MgCd2ZnO4 (space group P3m1, No. 156) by SevenNet-l3i5 (machine-learned potential) -> cell volume per atom 14.6 A^3/atom
LuAlGeO5 (space group Amm2, No. 38), 6 GPa by r²SCAN -> cell volume per atom 11.5 A^3/atom
Mg10ZnPb (space group P-62m, No. 189), +0.75% isotropic strain within the (0001) plane by SevenNet-0 (machine-learned potential) -> cell volume per atom 22.8 A^3/atom
hexagonal Pd2Ge, +4.5% isotropic strain within the (10-10) plane by GGA-PBE -> average DOS within approximately ±0.2 eV of the Fermi level 0.245 states/eV per atom
ordered AlP0.75As0.25 (space group Amm2, No. 38), +2% (001) biaxial strain, out-of-plane dimension fixed by GGA-PBE -> total (electronic + ionic) dielectric constant 11.0
Sc2AlInN4 (space group Imma), at 9 GPa by GGA-PBEsol -> lattice parameter a 6.215 Å, b lattice parameter 8.704 Å, c-axis lattice parameter 6.189 Å, ρ 5.709 g/cm³, mean nearest-neighbour distance 2.143 Å, shortest bond length from N to its first coordination sphere 2.101 Å
Co2SiO4 (space group Fd-3m), -3% biaxial strain in the (001) plane by GGA-PBE -> ρ 5.294 g/cm³, mean nearest-neighbour distance 1.762 Å, shortest bond length from Si to its first coordination sphere 1.649 Å, longest Si bond length in the first coordination shell 1.649 Å; vs experiment: unstrained Co2SiO4 (spinel, Fd-3m): density = 5.174 g/cm³ (from X-ray cell)
CdS (space group P63mc) by vdW-DF-cx -> calculated energy gap 1.02 eV; vs experiment: CdS (cubic, F-43m): band gap = 2.5 eV (298 K)
W2MoS6 (space group Cm, No. 8) by PBE+D3(BJ) (remark: doubtful: the k-points may have missed a band edge, or a crossing of bands) -> calculated energy gap 0.86 eV
ScPb2NbO6 (space group Amm2, No. 38) by HSE -> calculated Eg (direct) 3.857 eV; vs experiment: ScPb2NbO6 (alloy, Pm-3m): band gap = 3.2 eV (optical absorption edge)
SnAsSe, sheet, on the lattice of GeAsSe by HSE06@PBE -> E_vac − E_CBM 3.37 eV
ordered In0.25Sc0.75N (space group Pm, No. 6), using the InGa3N4 cell parameters by SCAN -> calculated energy gap 3.33 eV